First-principles data

Ir5CrV4(110) surface (P4/mmm, No. 123), 7.6 Å film | DFT-PBEsol | calculated band gap 0.00 eV
MgYSn2 (P4/mmm), Ca substituting for Mg, 1 in 8 | DFT-HSE06 | substitution energy -0.30 eV
Ge5Te6 (C2/m), neutral Te vacancy (site 2 of 3), 33-atom cell | DFT-HSE06 | density of states within about 0.4 eV of the Fermi level 0.232 states/eV per atom
orthorhombic silicon diarsenide | r²SCAN+D3(BJ) | lattice constant a 10.13 Å | lattice constant b 14.95 Å | lattice constant c 3.651 Å [experimental value: a = 10.37, b = 14.53, c = 3.64 Å (on the paper's own axes)]
Li2RbF3(100) surface (I4/mmm, No. 139), 5.8 Å film | DFT-HSE06 | mean distance to the nearest neighbour 2.022 Å | distance between the film's outermost nuclei 4.002 Å | shortest distance between two atoms 1.796 Å
Ti4Pd4Zn (I4/mmm), (001) surface, 7.6 Å film | DFT (LDA) | work function 4.35 eV
V4GaC3 (P63/mmc), S substituting for C (site 1 of 2), 16.7% S | DFT-PBEsol | density of states within about 0.4 eV of the Fermi level 0.567 states/eV per atom
ZrSc6Se8 (I4/mmm, No. 139), neutral selenium vacancy defect (VSe) (6-fold site), 30-atom cell | DFT-HSE06 | density of states within about 0.4 eV of the Fermi level 0.461 states/eV per atom
orthorhombic lanthanum yttrium oxide(100) surface, 12.1 Å film | DFT (LDA) (remark: doubtful: it includes the strain energy of another functional's geometry) | surface energy 1.16 J/m²
Sn4AuSb(010) surface (C2/c, No. 15), 8.7 Å film | DFT-HSE06 (remark: doubtful) | density of states within about 0.2 eV of the Fermi level 0.459 states/eV per atom
Pt4CaP2 (P4_2/mnm, No. 136), neutral phosphorus vacancy defect (VP), 28-atom cell | DFT (LDA) | density of states within about 0.4 eV of the Fermi level 0.451 states/eV per atom
Zn4BeSe3Te2 (Imm2, No. 44), lithium atom occupying a zinc lattice site (LiZn) (site 2 of 4), 1 in 12 | r²SCAN+D3(BJ) | substitution energy -0.28 eV
SbSe2, neutral antimony vacancy defect (VSb) in a sheet, 48-atom cell | DFT-r2SCAN | height between the outermost atoms 3.309 Å | mean outward shift of the defect site's first shell of neighbours 0.041 Å | largest shift of a host atom 0.171 Å
AlInS2 (Pnma, No. 62) | rVV10 | calculated widest gap near the Fermi level 1.052 eV | calculated gap between filled and empty levels 1.052 eV
Sn2Pb3MgTe6 (P-1, No. 2), sulfur atom occupying a tellurium lattice site (STe) (next to 3 Pb and 3 Sn), 1 in 18 | PET-OMAD-S (machine-learned potential) | substitution energy -0.19 eV
MgZn3SSe3 (P3m1), (11-20) surface, 9.9 Å film | v2-sregTM | electron affinity 3.56 eV
Al4CuNi2Pt (Pmmm, No. 47), neutral copper antisite on the aluminum site (CuAl), 32-atom cell, from the pure elements | DFT-HSE06 (remark: doubtful: it includes the strain energy of another functional's geometry) | defect formation energy 0.98 eV
KAsF6 (potassium hexafluoroarsenate) (C2/m, No. 12), (010) surface, 15.4 Å film | DFT (LDA) | electron affinity 4.35 eV
IrMgP (P2_1/c, No. 14) | DFT-PBEsol | density of states within about 0.4 eV of the Fermi level 0.223 states/eV per atom
Al3ZnBa (I4mm, No. 107), cadmium atom occupying an aluminum lattice site (CdAl) (5-fold site), 1 in 15 | DFT-HSE06 | density of states within about 0.4 eV of the Fermi level 0.324 states/eV per atom
Pd2B(001) surface (Pnnm, No. 58), 7.8 Å film | r²SCAN+SOC | calculated band gap 0.00 eV
Y2FeZnC (P4/mmm), Ni substituting for Fe, 1 in 6 | DFT-PBEsol | density of states within about 0.4 eV of the Fermi level 0.506 states/eV per atom
Co2CsS2 (I4/mmm, No. 139) | DFT-PBEsol | volume 18.8 Å³ per atom
RhSrO6I (P312, No. 149), neutral fluorine interstitial (F_i), 27-atom cell | r²SCAN+rVV10 | net spin moment of the cell 1 μB | largest spin moment on one atom 0.199 μB